Simulation summary

We ran PBE on InAl2P3 in P3m1 (at 4 GPa) and found that its dilatation ΔV/V is -4.755 %. We ran PBEsol on Mg2ZnO3 in Immm (-0.8% biaxial strain in the (010) plane) (remark: without LO-TO splitting) and found that its ω_max(Γ) is 502 cm⁻¹. When C (Fd-3m) is measured, the bulk modulus is 444.8 GPa (diamond, single crystal, natural isotopic composition, 1.1% 13C, Brillouin scattering). When cubic diamond (carbon) is calculated with PET-MAD-S 1.6 (machine-learned potential), the bulk modulus K is 413 GPa. We ran PBE on CdZn2S3 in I-4m2 ((001)-plane biaxial strain: -1%) and found that its unit-cell edge length a is 3.909 Å, its c is 17.17 Å, its crystallographic density Dx is 4.296 g/cc, its mean distance to the closest neighbouring atom is 2.394 Å, its minimum distance from Zn to its nearest neighbors is 2.364 Å and its largest Zn–ligand distance in the first coordination shell is 2.370 Å. When RuCoIrSi6 in I4mm is calculated with PBE, the volume is 14.7 Å^3/atom. In experiments on PbTe (Fm-3m), the highest zone-centre phonon is 31.7 cm⁻¹ (a transverse optical mode, at 300 K). We ran rev-vdW-DF2 on rock-salt PbTe in Fm-3m (remark: without LO-TO splitting) and found that its ω_max(Γ) is 39 cm⁻¹. We ran MACE-MPA-0+D3(BJ) (machine-learned potential) on AgO4I in I-42m (under biaxial strain of +1% in the (001) plane, other dimensions fixed) and found that its frequency of the lowest Γ-point optical mode (negative values denote imaginary frequencies) is 60.64 cm⁻¹. When AlB3As4 in Imm2 (at 4.5 gigapascals) is calculated with rev-vdW-DF2, the calculated band-gap energy is 0.00 eV. When ordered AlSe0.75S0.25 in P3m1 ((0001)-plane biaxial strain: +3%) is calculated with PBEsol+D3+SOC, the calculated minimum direct energy gap is 1.411 eV. When ordered Sn0.5Ge0.5Se0.5Te0.5 in R3m ([0001] axis strained uniaxially by +3%) is calculated with PBE, the unit-cell edge length a is 4.222 Å, the c is 22.45 Å, the crystallographic density Dx is 5.718 g/cc, the mean distance to the closest neighbouring atom is 2.856 Å, the minimum distance from Sn to its nearest neighbors is 2.853 Å and the largest Sn–ligand distance in the first coordination shell is 2.853 Å. When ordered Sc0.5In0.5N in Pmm2 ((001)-plane biaxial strain: +0.75%) is calculated with PBEsol, the strain energy is 1.559 meV per atom and the mean in-plane stress (negative in compression) is 2.998 GPa. We ran LAK on K4AgAuBi2 in C2/m (+0.5% biaxial strain in the (100) plane) and found that its CBM effective mass is 0.22 m_0. When WMoTe4 in P21/m (-1.2% uniaxial strain along [010]) is calculated with PBE+D3(BJ), the volume is 24.4 Å^3/atom. When YAl2Si2 in P-3m1 is calculated with r2SCAN (remark: without LO-TO splitting), the ω_max(Γ) is 382 cm⁻¹. We ran PET-OMAD-S (machine-learned potential) on ordered Ta0.2Nb0.8P in R-3m and found that its volume is 16.0 Å^3/atom. We ran PBEsol on Pb2CdSn3Te6 in P4/mmm and found that its volume is 31.0 Å^3/atom. We ran MACE-MPA-0 (machine-learned potential) on La3Sb5O12 in I-43m and found that its volume is 18.2 Å^3/atom. When ZrSiC2 in P-4m2 is calculated with PBEsol, the volume is 13.1 Å^3/atom. We ran PBE on tetragonal NbRu (remark: doubtful: it includes the strain energy of another functional's geometry) and found that its total energy with respect to the CsCl structure type is -25.85 meV per atom. When CoNiSSe in P-6m2 is calculated with PBE, the D(E) averaged from about 0.4 eV below to about 0.4 eV above EF is 0.864 states/eV per atom. We ran MACE-MPA-0+D3(BJ) (machine-learned potential) on ε-indium monoselenide in P-6m2 and found that its volume is 30.2 Å^3/atom. Experiment gives Fe2C (Pnnm) a = 4.318 Å (nanostructure, quoted experiment, on the paper's own axes). Experiment gives unstrained Fe2C (phase not stated) a density of 7.185 g/cm³ (X-ray). When Fe2C in Pnnm (+3% biaxial strain in the (100) plane) is calculated with PBEsol, the unit-cell edge length a is 4.124 Å, the b-axis lattice constant is 4.781 Å, the c is 2.888 Å, the crystallographic density Dx is 7.216 g/cc, the mean distance to the closest neighbouring atom is 1.926 Å and the minimum distance from C to its nearest neighbors is 1.926 Å. When CdFe2O4 (Fd-3m) is measured, the band gap is 2.3 eV (n-type). We ran HSE06 on cadmium ferrite in I41/amd ((001)-plane biaxial strain: +2%) (remark: doubtful: the step to a band edge, which was taken from another method's bands, may not hold here) and found that its calculated band-gap energy is 2.71 eV. We ran PBEsol on AgTaP2 in R-3m and found that its average band velocity magnitude at EF is 3.972 10⁵ m/s.